Formula, Space group, Case, Theory, Result, experimental value
Cd2Sn3S8, R-3m, -, r2SCAN+rVV10, volume 23.1 Å³/atom, -
RuBi4I2, "I4/m, No. 87", -, r2SCAN+rVV10, net magnetic moment 0.00 μB/atom, -
RbIn(CO3)2, R-3, -, HSE, volume 14.3 Å³/atom, -
DyCl3 (dysprosium trichloride), "Cmcm, No. 63", -, r2SCAN+rVV10, formation energy -2.72 eV/atom, "formation enthalpy -977 kJ/mol (γ, PuBr3 type, 298 K)"
KScSe2, "R-3m, No. 166", -, r2SCAN+rVV10, net magnetic moment 0.00 μB/atom, -
TlPb2Sb, "P4/nmm, No. 129", -, r²SCAN, density 9.95 g/cm³; energy above competing phases 74 meV/atom; states at Fermi level 0.45 per eV per atom, -
PaAs2, P4/nmm, -, "phonons alone in r2SCAN, at 300 K", mean free path of electrons at 300 K 6.2 nm, -
TlCu2TaS4, Ama2, -, r2SCAN+rVV10, mean electron effective mass 1.35 m_e, -
YPd7As2, "I4/mmm, No. 139", -, r²SCAN, share of sunlight that a flat surface absorbs 46 %; plasmonic quality −ε1/ε2 at 633 nm 0.00; reflectance at 633 nm 55 %; transmittance of daylight through a film 10 nm thick 22 %; contrast of the reflectance between polarisations at 633 nm 2 points; ratio of the second-greatest to the greatest of the three principal plasma energies 1, -
Ca3Pd2H7, "I4/mmm, No. 139", -, r2SCAN+rVV10, density 4.13 g/cm³; energy above competing phases 8 meV/atom; cohesive energy 3.28 eV/atom; states at Fermi level 0.10 per eV per atom, -
Sr4GaGe3, "Pmm2, No. 25", -, r²SCAN, phonon-limited resistivity at 300 K along the best direction 30.71 μΩ cm; ratio of the highest to the lowest resistivity by direction 30.56; phonon-limited resistivity at 77 K by Ziman's formula in r2SCAN 9.70 μΩ cm; rise of the phonon-limited resistivity with temperature at 300 K in r2SCAN 0.35 % per K; Drude lifetime of the electrons at 300 K in r2SCAN 18.9 fs; plasma energy in r2SCAN 2.22 eV, -
CsI2Br (cesium diiodobromide), "R3m, No. 160", -, r2SCAN+rVV10, formation energy -1.02 eV/atom, -
YPd2Ga, Pnma, -, r²SCAN, density 8.47 g/cm³; energy above competing phases -14 meV/atom; cohesive energy 4.71 eV/atom; states at Fermi level 0.57 per eV per atom, -
Na3PO4, P21/m, -, r²SCAN, formation energy -2.35 eV/atom, Na3PO4 (P-421c): formation enthalpy -1925 kJ/mol (298 K)
KLiAl2Sb2, "P-6m2, No. 187", -, r2SCAN+rVV10, volume 26.9 Å³/atom, -
BaAsS3, "P21/c, No. 14", -, r²SCAN, volume 28.1 Å³/atom, -
rock-salt scandium monoantimonide, "Fm-3m, No. 225", -, r²SCAN, volume 25.4 Å³/atom, volume 25.05 Å³/atom (diffraction)
ZrMoO2(PO4)2, "P4/n, No. 85", -, r2SCAN+rVV10, net magnetic moment 0.00 μB/atom, -
Li2SrMg5P2, "P4/nmm, No. 129", -, r²SCAN, formation energy -0.53 eV/atom, -
CaPtAl6, "P4/mmm, No. 123", "wavelength: 633, thickness: 10", GGA-PBE, chroma C* 1; share of sunlight that a flat surface absorbs 37 %; transmittance of daylight through a film 10 nm thick 17 %; width of the hyperbolic range of photon energy 0.00 eV; contrast of the reflectance between polarisations at 633 nm 4 points, -
PbZnGeSe4, "I222, No. 23", -, r²SCAN, volume 26.6 Å³/atom, -
NaGaSn, "P-6m2, No. 187", -, r²SCAN, net magnetic moment 0.00 μB/atom, -
CaPt4Si4, I4/m, -, GGA-PBE, volume 20.3 Å³/atom, -
NbWO5(ClO2), "P-1, No. 2", -, "r2SCAN, of the electrons alone, at long wavelengths", birefringence 0.380; refractive index 2.133, -